Simulation summary

1. Cs2MgGeCl6 (Fm-3m), with the lattice vectors of Cs2CdGeCl6: HSE06 (remark: without LO-TO splitting) highest-frequency Γ mode without LO–TO splitting 242 1/cm
2. Ga3Al2P2Sb3 (R3m), under +2.25% shear between [11-20] and [1-100]: r2SCAN (remark: without LO-TO splitting) highest-frequency Γ mode without LO–TO splitting 424 1/cm
3. SrAuIn2Ge (I4mm), uniaxial [110] strain of +1%, laterally clamped: PBEsol (remark: without LO-TO splitting) highest-frequency Γ mode without LO–TO splitting 202 1/cm
4. LiInO2 (R-3m): MACE-MPA-0+D3(BJ) (machine-learned potential) (remark: without LO-TO splitting) highest-frequency Γ mode without LO–TO splitting 489 1/cm
5. MgAgCl3 (R-3), (0001)-plane biaxial strain: +3%: r2SCAN+D3(BJ)-ATM (remark: without LO-TO splitting) highest-frequency Γ mode without LO–TO splitting 283 1/cm
6. Pb4SnSe5 (C2/m): PET-MAD-S 1.6 (machine-learned potential) (remark: without LO-TO splitting) highest-frequency Γ mode without LO–TO splitting 131 1/cm; vs experiment: Pb0.8Sn0.2Se (alloy, Fm-3m): highest zone-centre phonon 49 cm⁻¹ (film, 300 K, infrared reflectance)
7. LaCl2I (R-3m): HSE06+D3(BJ) (remark: without LO-TO splitting) highest-frequency Γ mode without LO–TO splitting 270 1/cm
8. NaLi3B2F10 (C2/m), (001)-plane biaxial strain: +1%: HISS (remark: without LO-TO splitting) highest-frequency Γ mode without LO–TO splitting 1131 1/cm
9. MoGa (Cmcm): MACE-MPA-0 (machine-learned potential) (remark: without LO-TO splitting) highest-frequency Γ mode without LO–TO splitting 217 1/cm
10. LaV2Si2C (P4/mmm): PBEsol (remark: without LO-TO splitting) highest-frequency Γ mode without LO–TO splitting 621 1/cm
11. monoclinic Y2O3 (C2/m), +2.25% uniaxial strain along [100], other dimensions held: r2SCAN (remark: without LO-TO splitting) highest-frequency Γ mode without LO–TO splitting 597 1/cm; vs experiment: unstrained Y2O3 (Ia-3): highest zone-centre phonon 592 cm⁻¹ (powder, Raman)
12. CaCo2O6 (P-31m): MACE-MPA-0 (machine-learned potential) (remark: doubtful: it relaxed to a cell whose proportions differ from the given one's by over 8%; without LO-TO splitting) highest-frequency Γ mode without LO–TO splitting 530 1/cm
13. Cd2Pb2SeTe3 (P3m1): PBEsol (remark: without LO-TO splitting) highest-frequency Γ mode without LO–TO splitting 148 1/cm
14. CsZnTlF4 (I4mm): LDA (remark: without LO-TO splitting) highest-frequency Γ mode without LO–TO splitting 407 1/cm
15. Si4GeSn3 (P2): HSE06 (remark: without LO-TO splitting) highest-frequency Γ mode without LO–TO splitting 431 1/cm
16. Heusler FeCo2Ga, uniaxial [111] strain of +1.5%, laterally clamped: r2SCAN (remark: without LO-TO splitting) highest-frequency Γ mode without LO–TO splitting 265 1/cm
17. In3GaSe3S (R3m), +1.5% shear strain between [1-100] and [0001]: HSE06+D3(BJ) (remark: without LO-TO splitting) highest-frequency Γ mode without LO–TO splitting 287 1/cm
18. La2SeF2Cl2 (R-3m): rVV10 (remark: without LO-TO splitting) highest-frequency Γ mode without LO–TO splitting 313 1/cm
19. Ca2PdAu (Fm-3m): SOGGA (remark: without LO-TO splitting) highest-frequency Γ mode without LO–TO splitting 219 1/cm
20. YCrF6 (R-3): PET-OMat-S (machine-learned potential) (remark: without LO-TO splitting) highest-frequency Γ mode without LO–TO splitting 608 1/cm
21. BaCaCdAs2 (Cmc2_1): PET-MAD-S 1.6 (machine-learned potential) (remark: without LO-TO splitting) highest-frequency Γ mode without LO–TO splitting 237 1/cm
22. HfW2TiSi4 (Pm): MACE-MPA-0 (machine-learned potential) (remark: doubtful: it relaxed to a cell whose proportions differ from the given one's by over 8%; without LO-TO splitting) highest-frequency Γ mode without LO–TO splitting 398 1/cm
23. Zn2Y2Cu2As3P (Cm), (001)-plane biaxial strain: +2%: r2SCAN (remark: without LO-TO splitting) highest-frequency Γ mode without LO–TO splitting 281 1/cm
24. Cu3Ir4Ge2 (P-3m1), with the lattice vectors of Cu3Co4Ge2: r2SCAN (remark: without LO-TO splitting) highest-frequency Γ mode without LO–TO splitting 321 1/cm
25. L21 MnCo2Al, (001)-plane biaxial strain: +1.6%: HSE06 (remark: doubtful; without LO-TO splitting) highest-frequency Γ mode without LO–TO splitting 284 1/cm
26. Ti3MoIr2 (Cmmm), +1% (001) biaxial strain, out-of-plane dimension fixed: PBEsol (remark: without LO-TO splitting) highest-frequency Γ mode without LO–TO splitting 284 1/cm
27. Ti2GaGe3 (Amm2), +2.4% biaxial strain in the (001) plane: r2SCAN (remark: without LO-TO splitting) highest-frequency Γ mode without LO–TO splitting 273 1/cm
28. ZrPt2Zn (P4/mmm): SevenNet-0 (machine-learned potential) (remark: without LO-TO splitting) highest-frequency Γ mode without LO–TO splitting 173 1/cm
29. ReMo2Mn (F-43m): MACE-MPA-0 (machine-learned potential) (remark: not the ground state; without LO-TO splitting) highest-frequency Γ mode without LO–TO splitting 202 1/cm
30. CaZnP (C2/m), +1% [010] uniaxial strain: HSE12s (remark: without LO-TO splitting) highest-frequency Γ mode without LO–TO splitting 287 1/cm
31. magnesium metagermanate (Pmma): PET-OMat-S+D3(BJ) (machine-learned potential) (remark: without LO-TO splitting) highest-frequency Γ mode without LO–TO splitting 846 1/cm; vs experiment: MgGeO3 (R-3): highest zone-centre phonon 719 cm⁻¹ (powder, 293 K, Raman spectroscopy)
32. Ba3HfZrTiO9 (P3m1), (0001)-plane biaxial strain: +1%: HSE06 (remark: without LO-TO splitting) highest-frequency Γ mode without LO–TO splitting 782 1/cm